DFT results

LiTl2VO4 (Cmc21)
functional: HSE06
computed band gap: 4.23 eV

Na3Ca2ReO6 (#12)
functional: r2SCAN
computed band gap: 0.57 eV

Ca3Pt8Sb (#160)
functional: r2SCAN
computed band gap: 0.00 eV

Ca3HoSb3 (Cc)
functional: HSE06
remark: 4f levels left out
computed band gap: 0.97 eV

Y10Ga3Si3 (P-62m)
functional: r2SCAN
computed band gap: 0.00 eV

MgPSe2S (#12)
functional: HSE06
computed band gap: 3.13 eV

Ce3Ru2In3 (C2/m)
functional: r2SCAN
computed band gap: 0.00 eV

Rb2RhBr2F4 (I4/mmm)
functional: HSE06
computed band gap: 1.80 eV

La2SnS5 (#55)
functional: GW (G₀W₀@HSE06)
computed band gap: 0.87 eV

Fe3NiPt12 (#123)
functional: r2SCAN
computed band gap: 0.00 eV

La8PtCu2 (#12)
functional: r2SCAN
computed band gap: 0.00 eV

MoZn3 (#221)
functional: r2SCAN
computed band gap: 0.00 eV

Tl2InPuCl8 (#10)
functional: HSE06
computed band gap: 3.11 eV

CeYAl2O6 (Imm2)
functional: HSE06
computed band gap: 3.50 eV

LiScSi2O6 (#15)
functional: HSE06
computed band gap: 7.08 eV

C17H16ClN3O2 (P-1)
functional: HSE06
computed band gap: 2.83 eV

KTl2TmCl6 (#148)
functional: HSE06
remark: 4f levels left out
computed band gap: 5.09 eV

ZnC (#164)
functional: HSE06
computed band gap: 0.00 eV

LiTeF5 (#9)
functional: HSE06
computed band gap: 7.06 eV

KSr2AcTe4 (P2/m)
functional: HSE06
computed band gap: 1.83 eV

Y2Al3Ge (#25)
functional: r2SCAN
computed band gap: 0.00 eV

Cu2GeS3 (Fdd2)
functional: HSE06
computed band gap: 1.05 eV
measured: Cu2GeS3 (Cc): band gap 1.59 eV (exciton photoluminescence)

K2CuAs (#63)
functional: HSE06
computed band gap: 1.88 eV

Ba2FeO4 (#139)
functional: r²SCAN+U
computed band gap: 0.00 eV

K3AmF8 (I4/mmm)
functional: HSE06
computed band gap: 2.46 eV

FrPdF3 (#221)
functional: r2SCAN
computed band gap: 1.92 eV

BaSeO4 (Pnma)
functional: HSE06
computed band gap: 6.16 eV

Na2CeAu2Se4 (#12)
functional: HSE06
computed band gap: 0.00 eV

Ba2HoOsO6 (#225)
functional: HSE06
remark: 4f levels left out
computed band gap: 1.88 eV

LiTlFeBr4 (#82)
functional: r²SCAN+U+rVV10
computed band gap: 2.87 eV

Cr2VS4 (#8)
functional: HSE06
computed band gap: 1.06 eV

C4H9CaCl2N3O11 (P-1)
functional: HSE06
computed band gap: 4.93 eV